Experimentally, LiV3O8 (P21/m) has a volume of 11.48 Å³/atom (diffraction). Within r2SCAN+rVV10, LiV3O8 in P21/m, no. 11 is found to have a mean atomic volume of 11 A^3/atom.

Within r2SCAN+rVV10, YScHfSe5 in Fddd, no. 70 is found to have an enthalpy of formation of -1.9 eV atom⁻¹.

GaSi2 in C2/c, no. 15 was studied in r²SCAN, where its enthalpy of formation equals 0.0 eV atom⁻¹.

Ni3Cu3Te in P3, no. 143 was studied in r²SCAN, where its mean atomic volume equals 14 A^3/atom.

Ru3Au5 in P-3m1, no. 164 was studied in r²SCAN, where its density equals 16.67 g/cm3, its energy above the convex hull of competing phases equals 49 meV/atom, its cohesion energy equals 4.45 eV atom⁻¹ and its density of states at the Fermi energy equals 0.47 per eV per atom.

Within r²SCAN, Mg2CoB2 in Pbam, no. 55 is found to have a bulk modulus of 89 GPa.

Within r2SCAN+rVV10, Tc2SBr2Cl4 in C2/m is found to have an enthalpy of formation of -0.7 eV atom⁻¹.

Within r2SCAN+rVV10, Co2NiCu3As3 in P4/nmm (remark: the magnetic order is undecided) is found to have a site magnetic moment (max.) of 0.19 μ_B, a saturation magnetization of 0.02 T, an absolute DOS spin polarization at E_F of 15 % and an energy by which FM order is favored over the best competing order of 0.0 meV per magnetic atom.

Within r²SCAN, MgAl2SiO6 in P21/c, no. 14 is found to have a density of 3.48 g/cm3, an energy above the convex hull of competing phases of 25 meV/atom and a cohesion energy of 6.22 eV atom⁻¹.

Within r²SCAN, La5YGe4 in Cc, no. 9 is found to have an enthalpy of formation of -0.9 eV atom⁻¹.

U3N5 in P21/c was studied in r²SCAN, where its mean atomic volume equals 14 A^3/atom.

Ba2BeP2 in Ibam, no. 72 was studied in SCAN, where its mean atomic volume equals 27 A^3/atom.

Within r2SCAN+rVV10, CsIBr2 in Pnma is found to have a mean atomic volume of 40 A^3/atom.

CsMg(BF4)3 in R-3, no. 148 was studied in G0W0@r2SCAN, where its theoretical difference between the direct and fundamental G0W0 band gaps without excitonic effects equals 0.00 eV.

Within r²SCAN, CuScO in P3 is found to have an enthalpy of formation of -2.1 eV atom⁻¹.

Within r²SCAN, YMgFe2 in P4/nmm (remark: the magnetic order is undecided) is found to have a magnetic moment per atom of 1.3 μB per atom.

MoFe3Au3ZnSn in P4mm was studied in r²SCAN (remark: the magnetic order is undecided), where its site magnetic moment (max.) equals 2.90 μ_B and its absolute DOS spin polarization at E_F equals 21 %.

YCuS2 in P3m1, no. 156 was studied in r2SCANh, where its theoretical band gap E_g equals 2.3 eV.

Within r²SCAN, Ru2Cu3 in P-3m1, no. 164 is found to have a mean atomic volume of 13 A^3/atom.

GaZr2MoN5 in P1, no. 1 was studied in r²SCAN, where its enthalpy of formation equals -1.2 eV atom⁻¹.

GeTcO4 in Cmmm, no. 65 was studied in HSE06, where its enthalpy of formation equals -1.6 eV atom⁻¹.

Within HSEsol, KTaS4 in P1 is found to have a magnetic moment per atom of 0.0 μB per atom.

Within vdW-DF-cx, Ge4Te3S in R3m is found to have an enthalpy of formation of -0.1 eV atom⁻¹.

In experiments on CdGeAs2 (I-42d), the band gap is 0.57 eV. chalcopyrite CdGeAs2 in I-42d was studied in HSE06, where its theoretical smallest direct band-gap energy E_g,dir equals 0.52 eV.

Within r²SCAN, La2HfO4 in R3m is found to have a mean atomic volume of 18 A^3/atom.

PAt3O4 in R3, no. 146 was studied in r2SCAN+rVV10, where its theoretical band gap E_g equals 1.4 eV.

Within r²SCAN, YV6W in Pmmn, no. 59 (remark: the magnetic order is undecided) is found to have a magnetic moment per atom of 0.0 μB per atom.

Within r²SCAN, Al3B in P2/m, no. 10 is found to have a density of 2.77 g/cm3, an energy above the convex hull of competing phases of 41 meV/atom, a cohesion energy of 4.22 eV atom⁻¹ and a density of states at the Fermi energy of 0.28 per eV per atom.

Ca2LaSe in P4/nmm, no. 129 was studied in r²SCAN, where its shear modulus equals 19.2 GPa and its Young's modulus equals 47.8 GPa.

In experiments on Li2MnO2 (P-3m1), the volume is 9.38 Å³/atom (diffraction). Li2MnO2 in I-42d, no. 122 was studied in HSE06, where its mean atomic volume equals 11 A^3/atom.

BiCu3SnS4 in Pbca, no. 61 was studied in r2SCAN+rVV10, where its density equals 6.10 g/cm3, its energy above the convex hull of competing phases equals 39 meV/atom and its cohesion energy equals 3.76 eV atom⁻¹.

Within r²SCAN, the (111) MnRu3 surface in Pm-3m, no. 221 is found to have a surface energy σ of 2.2 J m⁻².